Calculated properties

rhombohedral Cs2Zn3Al3P6 (R32) by r2SCAN -> volume per atom 23 Å³/atom
rhombohedral ZnInGaO4 (R3m) by r²SCAN+rVV10 -> volume per atom 12 Å³/atom
tetragonal Rh2PtAl2 (P4/mmm) by r2SCAN -> volume per atom 14 Å³/atom
tetragonal RhPt2Al2 (I4/mmm) by r2SCAN -> volume per atom 14 Å³/atom
trigonal K2Sc4O7 (P-31m) by PBE -> volume per atom 15 Å³/atom
monoclinic RhVO4 (P21) by r2SCAN -> volume per atom 10 Å³/atom
B2 LuIr (Pm-3m) by PBE -> volume per atom 19 Å³/atom; vs experiment: volume = 18.50 Å³/atom (diffraction)
triclinic Mg2Hf5O12 (P1) by r2SCAN -> volume per atom 11 Å³/atom
tetragonal Na3MnAsCl2 (P4/nmm) by PBE -> volume per atom 22 Å³/atom
Ta2VRe (Fm-3m) by r2SCAN -> volume per atom 16 Å³/atom
monoclinic Li3Co2(PO4)(P2O7) (C2) by r²SCAN+U -> volume per atom 11 Å³/atom
orthorhombic Sr2CuBS4 (Fddd) by PBE -> volume per atom 21 Å³/atom
orthorhombic Cs2AuBi (Cmcm) by r²SCAN+rVV10 -> volume per atom 43 Å³/atom
CaBeF4 (I41/amd) by PBE0 -> volume per atom 12 Å³/atom
trigonal CsGeIO6 (P312) by r²SCAN+rVV10 -> volume per atom 17 Å³/atom
monoclinic Li3Ni2O5 (C2) by r²SCAN+U -> volume per atom 8 Å³/atom